Simulation summary

LiNbN2 in Pmma was studied in r2SCAN meta-GGA, where its computed min. direct gap equals 1.44 eV. Within HSE06 hybrid DFT, orthorhombic CoK₂Te₂ in Ibam, no. 72 is found to have a computed min. direct gap of 2.92 eV. orthorhombic DyLiO₂ in Pnma, no. 62 was studied in HSE06 hybrid DFT (remark: 4f levels left out), where its computed min. direct gap equals 6.40 eV. Within r2SCAN+U, trigonal Fe₂LiF₆ in P312, no. 149 is found to have a computed min. direct gap of 0.94 eV. monoclinic lutetium tantalate in P2₁, no. 4 was studied in HSE06 hybrid DFT, where its computed min. direct gap equals 5.37 eV. orthorhombic lithium sulfide in Pnma, no. 62 was studied in HSE06 hybrid DFT, where its computed min. direct gap equals 5.14 eV. Within HSE06 hybrid DFT, AgYMgTe3 in R3m is found to have a computed min. direct gap of 2.50 eV. As measured, AgSbS2 (Cc) has a band gap of 1.72 eV (miargyrite, monoclinic, powder, diffuse reflectance spectroscopy). Within HSE06 hybrid DFT, monoclinic silver antimony sulfide in Cc, no. 9 is found to have a computed min. direct gap of 1.10 eV.